RuYGeSi2 [No. 42] by HSE06 => volume 17 Å³ per atom
Cd4Se3Te [No. 6] by revTPSS => volume 31 Å³ per atom
Ba2Sb [I4/mmm] by r²SCAN => volume 44 Å³ per atom
Nb2TiSi2C5 [No. 156] by r²SCAN => volume 12 Å³ per atom
Rh5W3 [No. 38], at 6 GPa by r²SCAN => volume 14 Å³ per atom
Al5Ga2As4Sb3 [No. 160] by HSE06 => volume 26 Å³ per atom
Zn3BeSe4 [No. 6], +0.8% biaxial strain in the (010) plane by SevenNet-l3i5 (machine-learned potential) => volume 22 Å³ per atom
tetragonal Fe2B, at 16 GPa by r²SCAN => volume 9 Å³ per atom [experiment: Fe2B (I4/mcm) at ambient pressure: volume = 9.24 Å³/atom (diffraction)]
Cd4SSe3 [No. 160], -2% biaxial strain in the (0001) plane by PBEsol => volume 27 Å³ per atom
Ga3Zn3Sb2AsS3 [No. 8] by PBEsol => volume 23 Å³ per atom
RuCaBa2O6 [No. 87] by mBEEF (remark: not the ground state) => volume 15 Å³ per atom
AlYN2 [No. 156] by PET-OMat-S (machine-learned potential) => volume 14 Å³ per atom